Simulation summary

Crystal	Symmetry	System	Functional	Remark	Mean atomic volume [A^3/atom]	experimental value
LiTi₃O₆	Cm, monoclinic	-	MACE-MPA-0 (machine-learned potential)	-	10.6	-
CsPrS₂	R-3m, rhombohedral	-	MACE-MPA-0 (machine-learned potential)	-	32.3	-
Cu4Ag5	I4/mmm	-	PBEsol	-	14.4	-
Ag₅Sn₂	P-1, triclinic	+1.6% (010) biaxial strain	r2SCAN	-	19.7	-
Co₂Cu₇Sn₃	Imm2, orthorhombic	-	r2SCAN	-	13.7	-
Li2PbSnS2Se2	P2	-1.5% biaxial strain in the (001) plane	PET-OMat-S (machine-learned potential)	doubtful: it relaxed to a cell whose proportions differ from the given one's by over 8%	25.0	-
Ti₃VAl₂N₂	P3m1, trigonal	-	MACE-MPA-0 (machine-learned potential)	-	12.8	-
ZrTaNb6	Amm2	-	PBEsol	-	18.0	-
corundum-type Mg₄Ta₂O₉	-	P-3c1 chemical order, 50% hetero-pairs	PBEsol	-	10.8	Mg4Ta2O9 (P-3c1): volume = 10.82 Å³/atom (diffraction)
Sc₅Tl₃	P4/mmm, tetragonal	-	PBEsol	-	22.8	-
NbAu₆Ni	P4/mmm, tetragonal	-	PBEsol	-	16.6	-
C₄H₁₀Se	P1, triclinic	-	rVV10	-	9.2	-
BaCuO₆I	P312, trigonal	-	PBEsol	-	14.7	-
PuRh3	Pm-3m	+1% biaxial strain in the (110) plane	MS-B86bl	-	15.5	unstrained PuRh3 (Pm-3m): volume = 16.51 Å³/atom (diffraction)
In3GaN2As2	Pmm2	-	r2SCAN	-	20.1	-
Fe₅Si	C2/m, monoclinic	FM spin arrangement	PBEsol	-	10.9	-
C₁₀H₁₀F₆IN₂P	C2/m, monoclinic	-	rVV10	-	11.8	volume = 12.43 Å³/atom (170 K, diffraction)
simple cubic Bi	Pm-3m, cubic	-	r2SCAN	-	34.5	Bi (R-3m): volume = 35.38 Å³/atom (diffraction)
YB₆	Pm-3m, cubic	uniaxial [111] strain of +2%	PBEsol	-	9.7	-
LiAu2	Fd-3m	-	LDA	-	18.6	-
NbCo₂Pt	P4/mmm, tetragonal	-	PBEsol	-	12.9	-
B₆PBi₃Sb₂	P3m1, trigonal	uniaxial [1-100] strain of +1.6%	SevenNet-0 (machine-learned potential)	-	18.9	-
Ag3TeSe4	Imma	-	PET-OMAD-S (machine-learned potential)	-	21.6	-
C₃H₆N₆O₅	P2₁/c, monoclinic	at 1.5 GPa	HSE06+D3(BJ)	-	9.0	C3H6N6O5 (P21/c) at ambient pressure: volume = 9.64 Å³/atom (173 K, diffraction)
TaAu5	P4/mmm	-1.5% uniaxial strain along [100]	EAM (force field)	-	17.3	-
Se	Cmme	-	r2SCAN+rVV10	-	29.5	Se (P21/c): volume = 30.13 Å³/atom (diffraction)
GaAs	P63/mmc	-	PBEsol	-	19.0	GaAs (F-43m): volume = 22.59 Å³/atom (diffraction)
In₂Ga₂Al₂AsN₅	C2, monoclinic	-	PBEsol	-	13.9	-
La6CoSn2	P-62m	+0.75% biaxial strain in the (0001) plane	r2SCAN	-	31.1	-
C4Si	R3m	+1.2% uniaxial strain along [0001]	PET-MAD-S 1.6+D3(BJ) (machine-learned potential)	-	7.5	-
GaBi	I4/m, tetragonal	at 3 GPa	r2SCAN	-	24.7	-
AuSi₆F₅	Cmcm, orthorhombic	-	LDA	doubtful: it relaxed to a cell whose proportions differ from the given one's by over 8%	19.3	-